Q: What does LDA give for TiZnMnO$_4$ in Imma ([001] axis strained uniaxially by -1.5%)?
A: The density of states within about 0.4 eV of the Fermi energy is 0.332 states/eV per atom, the DOS spin polarization near E$_F$ is 44.41 % and the largest local magnetic moment (spin contribution) is 4.454 μB.

Task: estimate the PBEsol result for RbH$_8$InN$_4$ in P4/n (+1.5% (001) biaxial strain, out-of-plane dimension fixed) (remark: doubtful).
Answer: directionally averaged hole effective mass (harmonic mean) 3.123 m0

Q: What does HSEsol give for orthorhombic strontium zirconate in Pnma ([010] axis strained uniaxially by +1.5%)?
A: The theoretical E$_g$ is 5.3 eV.

Task: estimate the PBE+rVV10L result for YKF$_2$I$_2$ in R3m.
Answer: directionally averaged hole effective mass (harmonic mean) 0.757 m0

Q: What does r2SCAN give for IrCoTi in Imma (lattice fixed to that of WCoIr)?
A: The density of states within about 0.2 eV of the Fermi energy is 1.249 states/eV per atom.

Q: What does PBE give for SnHfPb$_2$O$_6$ in I4mm?
A: The directionally averaged hole effective mass (harmonic mean) is 0.666 m0.

Task: estimate the PBEsol result for Ti3VO8 in Cmmm (-2.4% biaxial strain in the (100) plane).
Answer: largest Ti–ligand distance in the first coordination shell 1.967 Å and strain component in the direction normal to (100) 0.891 %

Q: What does LDA give for an ultrathin sheet of ZrWS$_4$?
A: The electron work function is 6.3 eV.

Q: What does GFN1-xTB (tight binding) give for ordered GaP$_{0.2}$As$_{0.8}$ in Cm?
A: The VRH shear modulus G is 30.24 GPa, the Hill-averaged Young's modulus is 77.38 GPa, the polycrystalline Poisson's ratio ν (Hill average) is 0.280, the Vickers hardness predicted by an empirical model is 4.566 GPa, the longitudinal wave velocity of the polycrystalline aggregate is 4.555 km/s and the shear sound speed (polycrystalline) is 2.520 km/s.

Q: What does r2SCAN give for Ba2FeNbO6 in Amm2?
A: The density of states within about 0.2 eV of the Fermi energy is 0.137 states/eV per atom, the DOS spin polarization near E$_F$ is -62.82 % and the largest local magnetic moment (spin contribution) is 3.986 μB.

Q: What does PET-OMat-S+D3(BJ) (machine-learned potential) give for Ta2O5 in Pmm2 (-1.6% uniaxial strain along [010])?
A: The V/N is 12 Å³/atom.
Experimentally, unstrained Ta2O5 (Pmmm) has a volume of 12.73 Å³/atom (diffraction).

Task: estimate the GFN1-xTB (tight binding) result for CSi7 in P3m1 (at 1.5 GPa).
Answer: density of states within about 0.2 eV of the Fermi energy 0.047 states/eV per atom

Task: estimate the PBE result for Ni$_4$Fe in C2/m ([100] axis strained uniaxially by +1.6%).
Answer: net magnetization 1.0 μ_B/atom
Measurements on unstrained Fe0.2Ni0.8 (alloy, Fm-3m) find a saturation moment per atom of 1.03 μB (magnetisation).

Q: What does MS2 give for MgCd$_6$SeTe$_6$ in Cm?
A: The directionally averaged hole effective mass (harmonic mean) is 0.233 m0.

Task: estimate the HSE06@PBE result for Sb2SiO5 in Cmc21.
Answer: theoretical direct gap E$_g$,dir 3.788 eV

Task: estimate the PBE result for CsCl-type PdAl.
Answer: polycrystalline Poisson's ratio ν (Hill average) 0.351, longitudinal wave velocity of the polycrystalline aggregate 5.425 km/s, shear sound speed (polycrystalline) 2.596 km/s and Debye characteristic temperature from elastic data 356.1 K

Task: estimate the PW91 result for Al$_4$Cu$_3$Ni in Pmmm ([100] axis strained uniaxially by +3.6%).
Answer: theoretical E$_g$ 0.0 eV

Q: What does LDA give for Ce2SnS5 in Pbam (+1% biaxial strain in the (100) plane)?
A: The length of lattice vector a is 7.402 Å, the lattice parameter b is 11.08 Å, the cell parameter along the c axis is 4.001 Å, the density is 5.661 g/cm³, the mean nearest-neighbor separation is 2.661 Å and the minimum distance from S to its nearest neighbors is 2.581 Å.

Task: estimate the GFN1-xTB (tight binding) result for In$_3$BN$_4$ in P3m1 (remark: without LO-TO splitting).
Answer: top zone-centre optical mode 1009 cm-1

Q: What does r2SCAN give for HfSi3C4 in P3m1?
A: The m$_e$* is 0.45 m0.

Task: estimate the r2SCAN+rVV10 result for WSTe in P3m1 (remark: doubtful: it includes the strain energy of another functional's geometry).
Answer: formation energy -0.2 eV atom⁻¹

Q: What does PBE give for Hf3ZrO8 in Pmm2 (+1.6% biaxial strain in the (001) plane, other dimensions held)?
A: The mean nearest-neighbor separation is 2.080 Å, the minimum distance from Zr to its nearest neighbors is 2.090 Å and the largest Zr–ligand distance in the first coordination shell is 2.090 Å.

Task: estimate the PET-OMat-S (machine-learned potential) result for germanium (Ge) in Ia$\bar{3}$.
Answer: V/N 22 Å³/atom
Experimentally, Ge (Fd-3m) has a volume of 22.64 Å³/atom (298 K, diffraction).

Q: What does GFN1-xTB (tight binding) give for zinc-blende gallium phosphide in F$\bar{4}$3m?
A: The V/N is 23 Å³/atom.
Experimentally, it has a volume of 20.24 Å³/atom (diffraction).

Task: estimate the r2SCAN result for Al$_3$CuRu$_4$Nb$_2$ in Amm2 ((010) biaxial strain, ε = +0.8%).
Answer: V/N 14 Å³/atom

Task: estimate the r2SCAN result for hexagonal potassium bismuthide in P6$_3$/mmc.
Answer: V/N 45 Å³/atom
Experimentally, it has a volume of 45.17 Å³/atom (diffraction).

Q: What does LDA give for MoMnB8 in P2/m?
A: The density of states within about 0.2 eV of the Fermi energy is 0.210 states/eV per atom, the DOS spin polarization near E$_F$ is 23.12 % and the largest local magnetic moment (spin contribution) is 0.520 μB.

Task: estimate the PBE result for Co$_2$Mn$_2$SiGe in Pmc2$_1$.
Answer: V/N 12 Å³/atom

Q: What does SevenNet-l3i5 (machine-learned potential) give for ordered Sn$_{0.2}$Si$_{0.8}$C in P3m1?
A: The VRH shear modulus G is 110.1 GPa, the Hill-averaged Young's modulus is 280.0 GPa, the elastic constant C$_{11}$ is 373.4 GPa, the elastic constant C$_{12}$ is 151.1 GPa, the elastic constant C$_{13}$ is 93.00 GPa and the elastic constant C$_{33}$ is 414.0 GPa.

Q: What does PBE give for MnP-type iridium monosilicide?
A: The length of lattice vector a is 5.572 Å, the lattice parameter b is 3.286 Å, the cell parameter along the c axis is 6.300 Å, the density is 12.68 g/cm³ and the mean nearest-neighbor separation is 2.425 Å.
As measured, it has a = 5.546 Å (powder, on the paper's own axes) and a density of 13.1 g/cm³.

Task: estimate the PET-OMat-S (machine-learned potential) result for Fe7Co5Ni2 in P2/m.
Answer: incompressibility 166 GPa

Q: What does PBE give for HfSi$_6$C$_7$ in R3m?
A: The formation energy is -0.2 eV atom⁻¹.